Simulation summary

| Compound | Space group | System | Theory | Remark | Result | observed |
|---|---|---|---|---|---|---|
| Cs₂ZrO₃ | Cmcm, No. 63 | Oᵢ⁰, 36-atom host supercell, chemical potentials taken from the elemental phases | r²SCAN+D3(BJ) | - | E_form -0.12 eV | - |
| (112̄0) AgZn₂Ga surface | R3m, No. 160 | t_film = 5.8 Å | HSE06 | - | electronic DOS in a window of about ±0.2 eV centered on the Fermi energy 0.221 states/eV per atom | - |
| Mg5VO6 | C2/m | - | LDA+U+SOC | - | theoretical energy band gap 1.76 eV | - |
| beta-MgMoO₄ | - | P_Mg (site 1 of 2), x_P = 25% | HSE06 | - | theoretical width of the largest electronic gap close to EF 1.928 eV; theoretical HOMO-LUMO gap 1.928 eV; total spin moment ms of the cell 1 μ_B | undoped MgMoO4 (C2/m): band gap = 4.97 eV (single crystal, optical absorption edge) |
| Ti₄AuAsN₂ | P6̄m2, No. 187 | Sn_As, 1 of 4 replaced | HSE06 | - | ΔE_sub 1.90 eV | - |
| (001) BaCaSn surface | Pnma, No. 62 | t_film = 14.3 Å | PBEsol | - | VBM depth below vacuum 2.46 eV | - |
| (110) Ca₂AuGa surface | Fm3̄m, No. 225 | t_film = 7.6 Å | HSE06 | - | work function Φ 3.31 eV | - |
| IrRh2CoAl4 | R-3m | (11-20) surface, 6.2 Å film | HSE06 | - | largest local magnetic moment (spin contribution) 1.762 μ_B | - |
| (100) MnAu₃ surface | I4/mmm, No. 139 | t_film = 6.0 Å | LDA | doubtful | spin polarisation near the Fermi level -34.90 % | - |
| RuIr₃ | P6₃/mmc, No. 194 | - | r²SCAN+SOC | - | electronic DOS in a window of about ±0.2 eV centered on the Fermi energy 1.062 states/eV per atom | - |
| Cu₂CdGeTe₄ | I4̄2m, No. 121 | Lu_Cd, 1 of 4 replaced | PBEsol | doubtful | total spin moment ms of the cell 0.334 μ_B; largest local magnetic moment (spin contribution) 0.037 μ_B | - |
| Mn3Al2B2 | Cmmm | neutral Mn vacancy (6-fold site), 35-atom cell | r2SCAN | doubtful | electronic DOS in a window of about ±0.4 eV centered on the Fermi energy 0.399 states/eV per atom; spin polarisation near the Fermi level -9.09 %; total spin moment ms of the cell 15.92 μ_B; largest local magnetic moment (spin contribution) 3.045 μ_B | - |